Calculated properties

HSE06 hybrid DFT run on TaTiPd2 (P4mm) finished: cell volume per atom = 15.9 Å³/atom
r2SCAN meta-GGA run on Th₄Si₃GeSe₄ (C2/m, No. 12) finished: cell volume per atom = 23.8 Å³/atom
DFT (PBEsol) run on TiV₃Mo₂Ru₂N₄ (C2, No. 5) (remark: doubtful: it relaxed to a cell whose proportions differ from the given one's by over 8%) finished: cell volume per atom = 11.0 Å³/atom
PET-OMAD-S (machine-learned potential) run on TaTiWMo (F-43m) finished: cell volume per atom = 16.0 Å³/atom
r²SCAN+rVV10 run on LiHSe (Amm2) finished: cell volume per atom = 17.7 Å³/atom
rMS-RPBEl run on BaYB2O6 (R-3) finished: cell volume per atom = 15.0 Å³/atom
r2SCAN meta-GGA run on anatase HfO₂ (I4₁/amd, No. 141) finished: cell volume per atom = 13.8 Å³/atom; vs experimental value: HfO2 (P21/c): volume 11.53 Å³/atom (diffraction)
r2SCAN meta-GGA run on RbBiTe₂ (R3̄m, No. 166) finished: cell volume per atom = 39.2 Å³/atom